Calculated properties

We ran LDA on Mn2Co4GeSb (R-3m) (-2% equibiaxial strain in (0001)) (remark: doubtful) and found that its D(E) averaged from about 0.2 eV below to about 0.2 eV above E_F is 0.786 states/eV per atom and its strain energy E_s is 11.82 meV/atom.
We ran MACE-MPA-0 (machine-learned potential) on FeCoMnNi (Pmmm) (remark: without LO-TO splitting) and found that its top zone-centre optical mode is 264 cm^-1.
When a sheet of WSSe is calculated with HSE03, the calculated electronic band gap is 2.22 eV.
When MoRuN2 (Cmc2_1) (-2% equibiaxial strain in (001)) is calculated with PBEsol, the calculated electronic band gap is 0.00 eV.
We ran PBEsol on In2GaAs3 (I-4m2) (-1.5% equibiaxial strain in (001)) and found that its out-of-plane strain normal to (001) is 1.545 %.
When strontium digallide (P6/mmm) ([1-100] axis strained uniaxially by +1.6%) is calculated with PET-OMAD-S (machine-learned potential), the mean atomic volume is 25.2 Å3/atom.
When Al5As4Sb (I-4m2) (-0.5% equibiaxial strain in (001)) is calculated with HSEsol, the calculated electronic band gap is 1.75 eV.
We ran PBEsol on Mn6In2CN (P4/mmm) (-1.5% equibiaxial strain in (001)) (remark: doubtful) and found that its strain energy E_s is 8.737 meV/atom.
We ran PBEsol on copper pyroarsenate (C2/m) and found that its mean atomic volume is 12.4 Å3/atom. Experiment gives Cu2As2O7 (C2/c) a volume of 12.40 Å³/atom (293 K, diffraction).
When MgZnO2 (R3m) (-1% biaxial strain in the (10-10) plane) is calculated with PBE0@PBE, the calculated electronic band gap is 4.10 eV. Experimentally, Mg0.5Zn0.5O (alloy) has a band gap of 4.5 eV (film).
When Ga2Al2NP3 (Pm) (+1.5% [010]/[001] shear strain) is calculated with PBE, the strain energy E_s is 0.569 meV/atom and the tangential stress is 0.692 GPa.
We ran r2SCAN on NbGe (F-43m) and found that its D(E) averaged from about 0.2 eV below to about 0.2 eV above E_F is 0.974 states/eV per atom and its avg. Fermi velocity v_F is 3.287 10⁵ m/s.
When PbHfO2S (P4/mmm) (at 5 GPa) is calculated with rev-vdW-DF2, the mean atomic volume is 16.7 Å3/atom.
When fluorite magnesium fluoride ([110] axis strained uniaxially by -3%) is calculated with vdW-DF-cx (remark: doubtful), the hole conductivity effective mass (directional harmonic mean) is 2.056 m0.
When CoNi3Ge2Si2 (Pm) (+4.5% shear strain between [001] and [010]) is calculated with AM05, the D(E) averaged from about 0.2 eV below to about 0.2 eV above E_F is 0.292 states/eV per atom.
When Sn4GeSe10 (P-3m1) is calculated with PBE+D3(BJ), the E_f is -0.32 eV/atom.
We ran PBEsol on TlGaSeTe (P4mm) (at 8 GPa) and found that its mean atomic volume is 21.5 Å3/atom.
When TaTiS2Te2 (P-6m2) is calculated with PBE+D3(BJ), the mean atomic volume is 21.4 Å3/atom.
We ran PBE+D3(BJ) on HfPtSe4 (P-3m1) and found that its mean atomic volume is 22.3 Å3/atom.
When MnFe2 (P-3m1) (-3% biaxial strain in the (0001) plane) is calculated with MEAM (force field), the strain energy E_s is 20.80 meV/atom and the average of the two in-plane principal stresses (tension taken as positive) is -9.957 GPa.
We ran GLLB-SC on CsKH2F4 (I422) and found that its calculated E_g (direct) is 12.01 eV.
When pyrite-type palladium disulfide (Pa-3) is calculated with LDA, the bulk modulus is 127 GPa.
We ran GW (G0W0 from PBE) on TiO2 (Fd-3m) (+0.75% biaxial strain in the (001) plane) and found that its calculated E_g (direct) is 5.646 eV. In the lab, unstrained TiO2 (anatase, I41/amd) shows a smallest direct gap of 3.5 eV.
When strontium hydride chloride (P6_3/mmc) is calculated with PW91, the calculated electronic band gap is 3.65 eV.